DFT results

Q: What does r²SCAN+rVV10 give for Sb3Te7 [I4/mmm]?
A: The cell volume per atom is 33.5 Å^3/atom.

Q: What does r²SCAN+rVV10 give for the silver gallium oxide AgGaO2 [I-42d]?
A: The cell volume per atom is 13.3 Å^3/atom.
In the lab, AgGaO2 (Pna21) shows a volume of 13.59 Å³/atom (293 K, diffraction).

Q: What does DFT-r2SCAN give for GeNbO [P-42_1m]?
A: The cell volume per atom is 14.3 Å^3/atom.

Task: estimate the DFT-r2SCAN result for the aluminum niobium oxide Al2NbO5 [P-1].
Answer: cell volume per atom 10.8 Å^3/atom

Q: What does HSEsol give for the silver vanadium oxide Ag3VO4 [P2_1/c]?
A: The cell volume per atom is 14.8 Å^3/atom.
When Ag3VO4 (C2/c) is measured, the volume is 14.55 Å³/atom (153 K, diffraction).

Task: estimate the r²SCAN+U result for Cu4MnFe3In8O20 [Pmm2].
Answer: cell volume per atom 12.7 Å^3/atom

Q: What does DFT-r2SCAN give for W6Ge [P4/mmm]?
A: The cell volume per atom is 15.7 Å^3/atom.

Q: What does DFT-r2SCAN give for the erbium iron silicide ErFe4Si2 [Pnnm] (no spin)?
A: The cell volume per atom is 12.8 Å^3/atom.

Task: estimate the DFT-r2SCAN result for the yttrium nickel nitride Y3Ni6N [C2/m].
Answer: cell volume per atom 14.9 Å^3/atom

Q: What does r²SCAN+U+rVV10 give for the bismuth titanium oxide BiTiO3 [Fd-3m]?
A: The cell volume per atom is 13.1 Å^3/atom.

Task: estimate the DFT-r2SCAN result for the yttrium titanium nitride Y2TiN2 [Cmm2].
Answer: cell volume per atom 15.6 Å^3/atom

Task: estimate the rev-vdW-DF2 result for the lanthanum copper sulfide La3CuS5 [P6_3/mcm].
Answer: cell volume per atom 22.1 Å^3/atom

Q: What does DFT-r2SCAN give for the titanium gallium nitride Ti2Ga2N [P-3m1]?
A: The cell volume per atom is 14.0 Å^3/atom.

Task: estimate the DFT-r2SCAN result for AlTa3N6 [Ia-3].
Answer: cell volume per atom 11.1 Å^3/atom

Task: estimate the r²SCAN+U result for the vanadium oxide VO2 [P4/nmm].
Answer: cell volume per atom 10.6 Å^3/atom
When VO2 (P21/c) is measured, the volume is 9.84 Å³/atom (diffraction).

Task: estimate the r²SCAN+rVV10 result for the lanthanum magnesium platinum selenide La2MgPtSe5 [P2_1/c].
Answer: cell volume per atom 24.3 Å^3/atom